BiRbB2O6 (Ama2, #40) by r²SCAN → static dielectric constant 9.6
SnAgCl3 (R3c, #161) by r2SCAN+rVV10 (remark: without LO-TO splitting) → maximum zone-center phonon frequency (no LO-TO splitting) 247 1/cm
Cs2O (Fm-3m, #225) by HSE → theoretical Eg (direct) 2.96 eV; vs measured: Cs2O (R-3m): smallest direct gap = 2.2 eV (powder, 4.2 K, optical absorption)
Al2ScSi2 (P-3m1, #164) by GGA-PBEsol → volumetric mass density 2.84 g/cm^3, electronic DOS g(EF) 0.37 per eV per atom
MgLiSbO4 (Imma, #74), temperature: 300 by Boltzmann equation in PET-MAD, on a structure that the potential relaxed and DFT didn't → orientationally averaged κph at T = 300 K from the BTE with MLIP force constants 14.92 W m-1 K-1, largest principal value of the lattice thermal conductivity tensor at 300 K (machine learning interatomic potential, phonon BTE) 22.83 W m-1 K-1, phonon thermal conductivity κph in the direction where it is lowest, from the Boltzmann equation with an ML potential at 300 K 10.97 W m-1 K-1, ratio of maximum to minimum directional lattice thermal conductivity at 300 K from the Boltzmann transport equation with a machine learning interatomic potential 2.08, directionally averaged lattice thermal conductivity κL of the isotopically pure crystal at 300 K from the phonon BTE with an ML potential 15.22 W m-1 K-1, mode-averaged relative phonon linewidth ⟨Γ/ω⟩ (MLFF + BTE, 300 K) 1.2 %
Ru3YB2 (P6/mmm, #191) by r²SCAN → heat of formation -0.51 eV atom⁻¹
ramsayite (Ti2Na2Si2O9) by HSE → theoretical Eg (direct) 5.19 eV, volumetric mass density 3.44 g/cm^3, signed distance to the hull of all other phases (positive above) -13 meV atom⁻¹; vs measured: density = 3.43 g/cm³ (ramsayite, specific gravity of mineral)
TaOBr2 (Pmmn, #59) by HSE → theoretical band gap 1.78 eV